First-principles data

We ran DFT-r2SCAN on Zr2Ga(332) [I4/mcm, tetragonal] and found that its specific surface energy is 1.88 J m⁻².

We ran r2SCAN+rVV10 on ordered In0.75Al0.25P [I-42m, tetragonal] and found that its calculated Kane energy parameter of the lowest vertical band-to-band transition is 8.87 eV.

We ran r2SCAN+rVV10 on Ce7O12 [R-3] and found that its enthalpy of formation is -3.78 eV/atom.

In the lab, Ag3VO4 (C2/c) shows a volume of 14.55 Å³/atom (153 K, diffraction). When Ag3VO4 [I-42m, tetragonal] is calculated with DFT-r2SCAN, the atomic volume is 15.2 A^3/atom.

When Pb4Sb3 [R-3m, rhombohedral] is calculated with rev-vdW-DF2, the atomic volume is 33.0 A^3/atom.

When Mg4Fe3GaO4(BO3)4 [Pm] is calculated with HSE06, on the structure from r2SCAN+U, of the electrons alone, at long wavelengths, the refractive index is 1.870 and the optical anisotropy Δn is 0.058.

Experimentally, Rb2CrO4 (Pnma) has a density of 3.52 g/cm³. We ran DFT-r2SCAN on Rb2CrO4 [Pnma, orthorhombic] and found that its calculated density is 3.68 g/cc, its decomposition energy (negative if stable) is -193 meV atom⁻¹ and its cohesion energy is 4.48 eV/atom.

We ran DFT-HSE06 on HoBi(AsO4)2 [I-4m2] and found that its atomic volume is 13.6 A^3/atom.